zinc-blende gallium(III) antimonide / rev-vdW-DF2 / incompressibility: 46 GPa [experimental value: bulk modulus 55 GPa (crystalline)]
dhcp La (P63/mmc) / HSE06 / incompressibility: 25 GPa [experimental value: bulk modulus 24.3 GPa (300 K)]
hcp elemental magnesium / AM05 / incompressibility: 38 GPa [experimental value: bulk modulus 34.6 GPa (single crystal, from single-crystal elastic constants)]
cubic spinel trigermanium tetranitride / LAK / incompressibility: 233 GPa [experimental value: bulk modulus 322 GPa (laser ultrasonics)]
zinc-blende cadmium monosulfide (F$\bar{4}$3m, No. 216) / revPBE+D3 / incompressibility: 59 GPa [experimental value: CdS (P63mc): bulk modulus 64.3 GPa]
B1 magnesium monosulfide / OFR2 / incompressibility: 82 GPa [experimental value: bulk modulus 78.9 GPa (powder, high-pressure equation of state)]
stibnite Sb2S3 (Pnma) / PBE, Reuss's bound, as under hydrostatic pressure / incompressibility: 11 GPa [experimental value: bulk modulus 27.2 GPa (300 K, synchrotron powder XRD)]
lithium azide (LiN$_{3}$) (C2/m, No. 12) / r2SCAN0, Reuss's bound, as under hydrostatic pressure / incompressibility: 36 GPa [experimental value: bulk modulus 19.1 GPa (equation of state)]
Ti2AlC MAX phase (P63/mmc) / BLYP / incompressibility: 124 GPa [experimental value: bulk modulus 144 GPa (MAX phase)]
galaxite (manganese(II) aluminate) / RPBE / incompressibility: 169 GPa [experimental value: bulk modulus 200 GPa (single crystal, Brillouin scattering)]
Hf2SnC MAX phase (P63/mmc) / SCAN / incompressibility: 154 GPa [experimental value: bulk modulus 169 GPa (211 MAX phase, hexagonal, powder, 300 K, high-pressure energy-dispersive XRD in DAC)]
sinoite (disilicon dinitride oxide) / vdW-DF2 / incompressibility: 128 GPa
karrooite (magnesium dititanate) / PET-OMAD, Reuss's bound at 300 K, on a structure that the potential relaxed and DFT didn't / incompressibility: 161 GPa [experimental value: bulk modulus 158 GPa (karrooite, pseudobrookite type, disordered cations, isothermal, K' fixed at 4, high-pressure X-ray diffraction)]
hematite (diiron trioxide) / PBE0 / incompressibility: 221 GPa [experimental value: bulk modulus 199 GPa (hematite, diamond-anvil powder XRD)]
rock-salt sodium bromide / PET-OMat, Reuss's bound at 300 K, on a structure that the potential relaxed and DFT didn't / incompressibility: 14 GPa [experimental value: bulk modulus 20.4 GPa (shock wave)]
barium zinc fluoride (BaZnF$_{4}$) (Cmc2$_{1}$, No. 36) / r²SCAN / incompressibility: 62 GPa
α-BeH2 (Ibam) / PBEsol, Reuss's bound, as under hydrostatic pressure / incompressibility: 27 GPa
K2NiF4-type SRO214 / HSEsol / incompressibility: 156 GPa
rock-salt rubidium chloride (Fm$\bar{3}$m, No. 225) / r2SCAN+D4 / incompressibility: 17 GPa [experimental value: bulk modulus 15.6 GPa (ultrasonic)]
B2 TiCo (Pm$\bar{3}$m, No. 221) / vdW-DF-cx / incompressibility: 177 GPa [experimental value: bulk modulus 154 GPa]
C (Fd-3m) / rVV10 / incompressibility: 426 GPa [experimental value: bulk modulus 441.8 GPa (diamond, single crystal, ultrasonic measurement)]
bütschliite K$_{2}$Ca(CO$_{3}$)$_{2}$ / LDA, Reuss's bound, as under hydrostatic pressure / incompressibility: 57 GPa [experimental value: bulk modulus 48.8 GPa (single crystal, 298 K, single-crystal synchrotron XRD in helium to 6 GPa)]
rock-salt lithium chloride / PET-OMat, Reuss's bound at 300 K, on a structure that the potential relaxed and DFT didn't / incompressibility: 26 GPa [experimental value: bulk modulus 29.53 GPa (rock salt, 295 K, isothermal, ultrasonic pulse)]
chalcopyrite zinc germanium diphosphide / vdW-DF2, under hydrostatic pressure / incompressibility: 59 GPa [experimental value: bulk modulus 79 GPa (energy-dispersive x-ray diffraction in a diamond anvil cell)]